Calculated properties

Formula	Symmetry	System	lab value	Functional	Remark	net spin magnetisation per cell [μB]	Maximum spin magnetic moment on a single atom [μB]
Rb2AsOF5	I4mm	neutral V_Rb, 36-site supercell	-	r²SCAN	-	1	0.266
VKS2O8	R-3	neutral S_i, 36-site supercell	-	SOGGA	-	6	1.884
portlandite CaH2O2	-	neutral V_H, 45-site supercell	-	r²SCAN+D3(BJ)	-	1	0.887
Zn5MgS3Se3	Cm	P_S (next to 2 Mg and 2 Zn), 11.1% P substitution	-	r²SCAN	-	1	0.318
Cs2SiH6	Fm-3m	Al_Si, 1-in-8 replacement	-	r²SCAN+D3(BJ)	-	1	0.113
rhombohedral FeBiO3	R3c	Li_Fe, 1-in-8 replacement	-	r²SCAN+rVV10	-	3	3.870
thortveitite-type Sc2Ge2O7	C2/m	P_O (site 2 of 3), 1-in-21 replacement	-	r²SCAN	-	1	0.391
Zn2Fe2OTe3	P2221	neutral V_Fe, 32-site supercell	-	HSE	-	3.337	3.352
Ti2Cr2GaS8	Imm2	neutral Ga-on-Cr antisite, 26-atom cell	-	HSEsol	-	11	2.912
triclinic CuB2SnO6	P-1, no. 2	neutral Cu-on-B antisite defect, 30-atom supercell	-	r²SCAN	-	3	0.746
hexagonal HgO	-	Co_Hg, 1-in-12 replacement	-	MS-B86bl	-	3	2.573
Hf2Sn2S5Se3	Pm	neutral Se vacancy (site 3 of 3), 24-atom cell	-	rVV10	doubtful: the moment doesn't fit the electron count, so bands are partly filled on this k-mesh	1.288	0.137
PbK2SeTe	P21/m	neutral V_Pb, 40-site supercell	-	Hartree-Fock	doubtful: a hybrid seldom loses a moment, so this one has probably kept a false state from its start	0.000	0.507
Al2HgS4	I-4	Ge_Al (site 2 of 2), 1-in-16 replacement	-	optPBE-vdW	-	0.993	0.179
hcp Ni	-	-	Ni (Fm-3m): ordered moment = 0.62 μB (for Ni, neutron scattering)	GGA-PBEsol	-	23.43	0.673
K4CdCl6	R-3c	neutral K vacancy (8-fold site), 44-atom cell	-	r²SCAN	-	1	0.070
A-Gd2O3	-	Na_Gd, 25% Na substitution	-	PBEsol+U	-	19	6.860
Al5GaP4As2	Cm	neutral Ga_As (next to 2 Al and 2 Ga), 36-site supercell	-	DFT-LDA	doubtful	0.500	0.066
CsAuZnSe2	C2/m	neutral Cs vacancy, 30-atom cell	-	B1WC	doubtful	0.000	0.000
wadsleyite-type Zn2SiO4	-	Cu_Zn (site 2 of 3), 1-in-8 replacement	-	r²SCAN	-	1	0.700
BiBaO3	R3	Se_Bi (site 2 of 2), 1-in-8 replacement	-	WC	-	1	0.143
YGe2TaO8	I-4m2	neutral V_Ge (site 2 of 2), 36-site supercell	-	DFT-LDA	-	4	0.441
Mo3WSSe7	P3m1	Bi_Mo (site 1 of 3), 1-in-12 replacement	-	N12	doubtful: the moment doesn't fit the electron count, so bands are partly filled on this k-mesh	1.126	0.114
Mn4SnO8	C2/m	S substituting for O (site 2 of 3), 1 in 16	-	TASK	not the ground state	32	3.911